HSE06 predicts that delafossite AgScO2 (R-3m) has a calculated bandgap energy of 3.5 eV. In the lab, AgScO2 (R-3m) shows an optical gap of 3.8 eV (powder, diffuse reflectance).
HSE06 predicts that tetragonal Cu4TiS4 (I-42m) has a calculated bandgap energy of 2.4 eV.
r²SCAN gives trigonal BaAcAl4H (P3m1) a calculated bandgap energy of 0.0 eV.
HSE06 predicts that tetragonal BaCu2S2 (I4/mmm) has a calculated bandgap energy of 1.4 eV. Measurements on BaCu2S2 (α, Pnma) find a band gap of 2.3 eV.
HSE06 gives NeArAs4O6 (Cm) a calculated bandgap energy of 5.5 eV.
DD-RSH-CAM predicts that cubic K4Ca(CN2)3 (Im-3m) has a calculated bandgap energy of 6.5 eV.
HSE06 predicts that rhombohedral CaHfN2 (R-3m) has a calculated bandgap energy of 1.5 eV.
HSE06 gives Ga2AlP3 (Cmc21) a calculated bandgap energy of 2.3 eV.